Computed values

Calculations on Hf2VAl in P4/mmm (keeping the Hf2VIn lattice) with TASK (remark: doubtful: the cells may be in different spin or electronic states, so their differences needn't come from the stated change) yield a power reflection coefficient at 589 nm of 51.13 %, an optical constant n at 589 nm of 4.198, an optical constant k at λ = 589 nm of 2.710, an optical constant n at 193 nm of 1.240 and an optical constant k at λ = 193 nm of 2.096. Calculations on Ba2GaSnP in P21/m with PBEsol0 yield a calculated Eg of 0.83 eV. With r²SCAN-L, we obtain for Al5Zn in Pmma an electronic density of states near the Fermi level (within about 0.4 eV) of 0.370 states/eV per atom. Calculations on rhombohedral perovskite LaGaO3 (P = 1.5 GPa) with SevenNet-l3i5+D3(BJ) (machine-learned potential) yield a cell volume per atom of 11.8 Å3/atom. As measured, LaGaO3 (R-3c) at ambient pressure has a volume of 11.91 Å³/atom (diffraction). Calculations on MgSn5O6 in P4mm with rev-vdW-DF2 yield a formation energy from the elements of -1.61 eV per atom. With PET-MAD-S 1.6 (machine-learned potential), we obtain for TiPtSi2 in Pmmm (uniaxial [010] strain of -3%) (remark: doubtful: it relaxed to a cell whose proportions differ from the given one's by over 8%) a cell volume per atom of 13.9 Å3/atom. With PET-OMat-S (machine-learned potential), we obtain for Cu5SnSi in P4/mmm (uniaxial [110] strain of -2%) a cell volume per atom of 14.2 Å3/atom. Calculations on W2Ru5Pt in Amm2 with r²SCAN yield a B0 of 333 GPa. Calculations on Hf2Mn3Fe in R-3m with r²SCAN yield an electronic density of states near the Fermi level (within about 0.2 eV) of 0.678 states/eV per atom, a spin polarization around the Fermi energy of 36.21 % and a highest spin moment of any atom of 2.034 Bohr magnetons. With GGA-PBEsol, we obtain for FeMo in P4/nmm (remark: not the ground state) an electronic density of states near the Fermi level (within about 0.2 eV) of 1.021 states/eV per atom, a Fermi velocity averaged over the Fermi surface of 2.875 10⁵ m/s, a spin polarization around the Fermi energy of 21.30 % and a highest spin moment of any atom of 2.005 Bohr magnetons. With r²SCAN, we obtain for InB3P4 in Cm an electronic density of states near the Fermi level (within about 0.2 eV) of 0.193 states/eV per atom. Calculations on YPdSb2 in P4/nmm with GGA-PBEsol yield a Debye characteristic temperature from elastic data of 232.9 K. Calculations on 6H-SiC in P6_3mc (sheared by +2.25% between the [1-100] and [11-20] axes) with DFT-LDA yield a strong optical absorption onset E_onset at 10 μm⁻¹ of 4.511 eV, a power reflection coefficient at 589 nm of 22.82 %, an optical constant n at 589 nm of 2.829, an optical constant k at λ = 589 nm of 0.000, an optical constant n at 193 nm of 3.809 and an optical constant k at λ = 193 nm of 1.855. In the lab, unstrained SiC (6H, P63mc) shows a refractive index of 2.7. Calculations on ordered Ga0.75Al0.25As in P3m1 with SCAN yield a calculated Eg of 0.86 eV. Measurements on Ga0.75Al0.25As (alloy, F-43m) find a band gap of 1.81 eV (film, 300 K, direct, reflectivity). Calculations on YPd2Ge2 in I4/mmm with DFT-LDA yield a formation energy from the elements of -0.87 eV per atom. With HSE, we obtain for K4HClBr2 in P2/m a calculated smallest valence-to-conduction band gap at the same k-point of 5.151 eV.